First-principles data

| Formula | Space group | System | expt. | Theory | Remark | Result |
|---|---|---|---|---|---|---|
| low cristobalite (silicon(IV) oxide) | - | biaxially strained by +2.4% in the (001) plane, cell otherwise fixed | - | non-SCC DFTB (tight binding) | - | elastic strain energy 3.522 meV atom⁻¹; mean in-plane normal stress in the tension-positive convention 1.692 GPa |
| Si (elemental silicon) | Ia-3, cubic | - | volume = 18.26 Å³/atom (diffraction) | DFT-PBE | - | V/N 18.5 A^3/atom |
| CuBr<sub>2</sub> (copper dibromide) | C2/m, monoclinic | (001) in-plane biaxial strain of -0.8% | - | GFN1-xTB (tight binding) | doubtful: it relaxed to a cell whose proportions differ from the given one's by over 8% | DOS near E<sub>F</sub> (about ±0.2 eV) 1.089 states/eV per atom; Fermi-surface average of v<sub>F</sub> 1.828 10⁵ m/s; elastic strain energy 0.834 meV atom⁻¹; mean in-plane normal stress in the tension-positive convention -0.607 GPa |
| ZrS2 | P21/c | - | - | PBE+D3(BJ) | - | V/N 19.7 A^3/atom |
| ordered Cd<sub>0.5</sub>Hg<sub>0.5</sub>Te | P1, triclinic | - | - | DFT-PBE | - | lattice parameter a 4.663 Å; b-axis length 8.044 Å; lattice constant c 11.35 Å; density 7.231 g/cm^3; mean nearest-neighbor separation 2.795 Å |
| 4H-zinc monoselenide | - | - | ZnSe (cubic, F-43m): density = 5.3 g/cm³ | DFT-PBE | - | density 5.087 g/cm^3; mean nearest-neighbor separation 2.482 Å; lattice parameter a 4.051 Å; lattice constant c 13.27 Å; average distance from the Se site to its 4 nearest neighbors 2.483 Å |
| Ag3Ge | Pm-3m | - | - | BLYP | - | DOS near E<sub>F</sub> (about ±0.2 eV) 0.325 states/eV per atom; Fermi-surface average of v<sub>F</sub> 10.20 10⁵ m/s |
| NbWMoS<sub>6</sub> | Cm, monoclinic | (010) in-plane biaxial strain of -1.5% | - | GFN1-xTB (tight binding) | - | calculated E<sub>g</sub> 0.00 eV |